First-principles data

In experiments on Rb2Se5 (P212121), the volume is 32.22 Å³/atom (diffraction). According to WC, Rb2Se5 [C2/m] has a volume of 30.3 Å³/atom.
According to r²SCAN, CaIn2 [P63/mmc] has a volume of 27.1 Å³/atom.
At the rev-vdW-DF2 level, ScSCl [Pmmn] shows a volume of 22.9 Å³/atom.
According to SevenNet-0 (machine-learned potential), SrMg2CrN4 [Pmn21] has a volume of 14.0 Å³/atom.
At the GGA-PBEsol level, Ti6IrCo [I4/mmm] shows a volume of 15.0 Å³/atom.
At the MACE-MPA-0 (machine-learned potential) level, Mg2RhSi [P63/mmc] shows a volume of 16.9 Å³/atom.
According to PET-MAD-S 1.6 (machine-learned potential), Ti5SiCN3 [Imm2] has a volume of 10.9 Å³/atom.
At the GGA-PBEsol level, Y3ZnAl2 [P-3m1] shows a volume of 22.4 Å³/atom.
According to GGA-PBEsol, Ti5Ru4Rh [P4/mmm] has a volume of 14.2 Å³/atom.
According to GGA-PBEsol, Sr3Au4Cu2 [C2/m] has a volume of 23.6 Å³/atom.
Measurements on HfIr3 (Pm-3m) find a volume of 15.23 Å³/atom (diffraction). According to GGA-PBEsol, HfIr3 [Pm-3m] has a volume of 15.1 Å³/atom.
At the LDA level, Ca2CdSbBr3 [P4/mmm] shows a volume of 29.1 Å³/atom.
At the PET-OMat-S (machine-learned potential) level, K2RuCl4Br2 [I4/mmm] shows a volume of 29.1 Å³/atom.
At the GGA-PBEsol level, MgLa2N2 [I4/mmm] shows a volume of 18.9 Å³/atom.
According to r²SCAN, Ta2Ti3C5 [Immm] has a volume of 10.6 Å³/atom.
When CuAlO2 (R-3m) is measured, the volume is 10.04 Å³/atom (diffraction). At the r²SCAN level, delafossite copper aluminum oxide [R-3m] shows a volume of 9.9 Å³/atom.